Calculated properties

According to M06-SX, LaYV2O8 (I-4m2) (at 12 GPa) has a calculated min. direct gap of 5.358 eV.
According to HSEsol, BaCaMgTe3 (Cmcm, No. 63) (-3% biaxial strain in the (100) plane) has a calculated min. direct gap of 2.106 eV.
According to PBEsol, Sr6SeTe5 (C2/m, No. 12) has a calculated min. direct gap of 2.191 eV.
At the HSE06+D3 level, VF5 (P4/n, No. 85) shows a calculated min. direct gap of 5.353 eV.
According to r²SCAN, ordered Mg0.5Zn0.5Se (P3m1, No. 156) has a calculated min. direct gap of 2.245 eV.
At the r²SCAN level, ordered GaAs0.4Sb0.6 (Imm2, No. 44) (on the lattice of Al5As2Sb3) shows a calculated min. direct gap of 0.152 eV.
According to r²SCAN, Cd3Hg2S4Te (Imm2, No. 44) (at 1 GPa) has a calculated min. direct gap of 0.308 eV.
At the r²SCAN level, B1 PbS shows a calculated min. direct gap of 0.644 eV. As measured, PbS (Fm-3m) has a smallest direct gap of 0.41 eV (rocksalt, 300 K).
According to evGW0@r²SCAN, SrBrI (P4/nmm, No. 129) has a calculated min. direct gap of 6.124 eV. In the lab, SrBrI (Pnma) shows an optical gap of 5.7 eV (78 K).
At the ωB97X level, ordered AlP0.8As0.2 (I-4m2, No. 119) (-1.2% uniaxial strain along [100]) (remark: doubtful: the k-mesh, or the interpolation on it, may be too coarse) shows a calculated min. direct gap of 7.753 eV.
According to DD-r²SCANH, MgTiIrGa (F-43m, No. 216) (+2% uniaxial strain along [111], other dimensions held) has a calculated min. direct gap of 1.535 eV.
According to mTASK, NaAlTe2 (C2, No. 5) has a calculated min. direct gap of 4.363 eV.
At the M05-2X level, ordered In0.2Al0.8P (R3m, No. 160) (+0.5% biaxial strain in the (0001) plane) shows a calculated min. direct gap of 4.976 eV.
According to HSE06, MgLa2TiO6 (C2/m, No. 12) (+2.4% uniaxial strain along [001], other dimensions held) has a calculated min. direct gap of 4.887 eV.
According to MS2, Rb2NaRhI4Br2 (C2/m, No. 12) has a calculated min. direct gap of 2.027 eV.
At the DD-r²SCANH level, Sc2O3 (R-3) shows a calculated min. direct gap of 7.013 eV. In experiments on Sc2O3 (bixbyite, Ia-3), the band gap is 6.3 eV.
According to HSE06, Sc2Se3 (Pnma, No. 62) (+4.5% biaxial strain in the (001) plane, other dimensions held) has a calculated min. direct gap of 1.238 eV, a ΔE vs. the undeformed cell of 43.66 meV atom⁻¹ and a mean biaxial stress (tension positive) of 6.310 GPa. When unstrained Sc2Se3 (Fddd) is measured, the band gap is 2.13 eV.
At the HSE06 level, Mg2Zr3O8 (C2/m, No. 12) shows a calculated min. direct gap of 5.699 eV.
At the HSE12 level, chalcopyrite MgGeP2 shows a calculated min. direct gap of 2.342 eV. Experiment gives MgGeP2 (sphalerite, F-43m) a band gap of 2.0 eV.
According to LDA, chalcopyrite-type ZnSiP2 (+0.8% uniaxial strain along [100]) has a calculated min. direct gap of 1.160 eV. In the lab, unstrained ZnSiP2 (I-42d) shows a smallest direct gap of 2.96 eV (300 K, electroreflectance).
At the LAK level, B2NP (P-4m2, No. 115) (+1.6% biaxial strain in the (001) plane) shows a calculated min. direct gap of 1.153 eV.
According to HSE06, Sc2S3 (C2/c, No. 15) has a calculated min. direct gap of 2.075 eV. Experimentally, Sc2S3 (Fddd) has a band gap of 2.78 eV.
At the PBEsol level, Ba3Sc2Cu2O5S2 (I4/mmm, No. 139) shows a calculated min. direct gap of 1.615 eV. Measurements on it find a band gap of 3.27 eV (powder, diffuse reflectance).
According to HISS, MgZrIrIn (F-43m, No. 216) (+3% uniaxial strain along [110]) has a calculated min. direct gap of 1.922 eV.